| Crystal | Symmetry | Case | Method | Remark | Refractive index | Birefringence | experiment |
|---|---|---|---|---|---|---|---|
| cubic SrF2 | - | - | PBEsol | of the electrons alone, at long wavelengths | 1.51 | 0.000 | refractive index 1.442 (C1, at 589 nm) |
| α-CaF2 | - | structure relaxed at the r²SCAN level | PBEsol | on the structure from r²SCAN, of the electrons alone, at long wavelengths | 1.52 | 0.000 | refractive index 1.4338 (cubic, single crystal, at 589 nm, 298 K); CaF2 (Fm-3m): size of the birefringence 0.0025 (evaporated film, from columnar microstructure, optic axis normal to film) |
| FeHoO3 | #62 | - | PBE0 | of the electrons alone, at long wavelengths | 2.22 | 0.0522 | size of the birefringence 0.042 (orthorhombic perovskite, at 633 nm) |
| FeErO3 orthoferrite | - | - | PBE+U | of the electrons alone, at long wavelengths | 2.50 | 0.0832 | - |
| SnCdP2 chalcopyrite | - | - | PBE+D3 | of the electrons alone, at long wavelengths | 3.56 | 0.0769 | refractive index 3.1 (chalcopyrite, at 1600 nm) |
| CoTiO3 | R-3 | - | BLYP | of the electrons alone, at long wavelengths | 3.60 | 1.04 | - |
| Ruddlesden-Popper TiSr2O4 | - | - | B3LYP | of the electrons alone, at long wavelengths | 2.06 | 0.0373 | - |
| BeAlSiO4(OH) | P21/c | - | RPBE | of the electrons alone, at long wavelengths | 1.69 | 0.0179 | refractive index 1.655 (euclase, single crystal, at 589 nm, single value), size of the birefringence 0.02 (euclase, at 589 nm, natural mineral) |
| wakefieldite (VYO4) | - | - | PBE0 | of the electrons alone, at long wavelengths | 1.93 | 0.176 | refractive index 1.97 (at 800 nm), size of the birefringence 0.2268 (single crystal, at 589 nm, positive uniaxial) |
| normal spinel Al2MgO4 | - | - | r2SCAN0 | of the electrons alone, at long wavelengths | 1.66 | 0.000 | refractive index 1.72 (cubic spinel, ceramic) |
| rocksalt EuTe | - | single point on the HSE06 geometry | r2SCAN with independent particles and HSE06's gap | at long wavelengths | 2.58 | 0.0795 | refractive index 2.71 (at 4f-5d absorption edge, 2.0 eV) |
| CdCl2-type NiCl2 | - | - | revPBE | it relaxed far from the starting structure; of the electrons alone, at long wavelengths | 1.87 | 0.624 | - |
| monoclinic double perovskite NbInSr2O6 | - | using r2SCAN+D4 cell and atomic positions | r²SCAN | of the electrons alone, at long wavelengths | 2.08 | 0.00930 | - |
| rocksalt PbSe | - | r2SCAN+rVV10 optimized structure | r2SCAN+rVV10 with independent particles and HSE06's gap | at long wavelengths | 4.10 | 0.000 | refractive index 4.65 (at 1240 nm) |
| CsCl-type CsBr | #221 | - | revPBE+D3 | of the electrons alone, at long wavelengths | 1.71 | 0.000 | refractive index 1.67 (infrared optical material) |
| Ca3ZrSi2O9 | P21/c | - | revPBE+D3 | of the electrons alone, at long wavelengths | 1.82 | 0.0288 | refractive index 1.658 (baghdadite, single crystal, at 589 nm, middle principal value, natural, about 11% Ti on Zr site) |
| Li2TiGeO5 | P4/nmm | - | r²SCAN | of the electrons alone, at long wavelengths | 1.87 | 0.0827 | - |
| CsCl-type CsI | #221 | r2SCAN+rVV10 optimized structure | r2SCAN with spin-orbit coupling, by independent particles and with the shift to HSE06's gap, at long wavelengths | - | 1.84 | 0.000 | refractive index 1.74 |
| corundum-type Ta2Mg4O9 | #165 | - | PBE0 | of the electrons alone, at long wavelengths | 1.86 | 0.0203 | - |
| spinel Cr2CdS4 | - | - | HSEsol | of the electrons alone, at long wavelengths | 2.74 | 0.000 | refractive index 3.57 (polycrystal, at 633 nm, hot-pressed) |
| YAG (Al5Y3O12) | - | structure relaxed at the r²SCAN level | r2SCAN with independent particles and G0W0's gap, at long wavelengths | - | 1.74 | 0.000 | refractive index 1.81 (garnet, at 1064 nm) |
| 1T-ZrS2 | P-3m1 | - | PBEsol | of the electrons alone, at long wavelengths | 3.15 | 1.03 | refractive index 3.14 (at 589 nm, middle principal value) |
| bixbyite In2O3 | - | - | BLYP | of the electrons alone, at long wavelengths | 2.27 | 0.000 | refractive index 2.093 (at 589.3 nm, minimum-deviation prism) |
| malayaite (SnCaSiO5) | - | - | BLYP | of the electrons alone, at long wavelengths | 1.86 | 0.0504 | refractive index 1.784 (malayaite, at 589 nm, single value given for biaxial mineral) |